## TiOBrF [No. 63]
r²SCAN+rVV10 results
shear modulus G: 30 GPa
Young's modulus: 74 GPa

## Ta3Nb3V2Ir8Ge8 [P-4], (112) surface
r²SCAN results
remark: may be polar
specific surface energy: 2.11 J/m2

## Ba$_{2}$Ge [No. 225], temperature: 300
r²SCAN results
lattice thermal conductivity along [001] at room temperature obtained by solving the BTE with r2SCAN force constants: 2.23 W/m·K

## lithium orthotantalate [No. 13]
r²SCAN results
average volume per atom: 9.3 Å3/atom
experiment: volume = 9.40 Å³/atom (diffraction)

## Zn$_{2}$SrBaO$_{4}$ [No. 38]
r²SCAN results
shear modulus G: 47 GPa
Young's modulus: 122 GPa

## AlMnAsO$_{6}$ [No. 149], temperature: 300
r²SCAN+U results
remark: without scattering by spins
maximum directional κ$_{L}$ at room temperature from the r2SCAN+U phonon Boltzmann transport equation: 23.78 W/m·K
r2SCAN+U BTE mean phonon thermal conductivity at room temperature neglecting phonon-isotope scattering: 21.45 W/m·K
r2SCAN+U phonon thermal conductivity in the a direction at room temperature from Boltzmann transport theory: 23.78 W/m·K
lattice thermal conductivity along the b axis at room temperature (BTE, r2SCAN+U): 23.78 W/m·K
κ$_{L}$ along c at room temperature (r2SCAN+U, phonon BTE): 16.74 W/m·K

## Mg$_{3}$CaO$_{4}$ [No. 221]
r²SCAN results
net spin moment: 0.00 μB per atom

## delafossite AgScO2 [R-3m]
r²SCAN+rVV10 results
shear modulus G: 38 GPa
Young's modulus: 106 GPa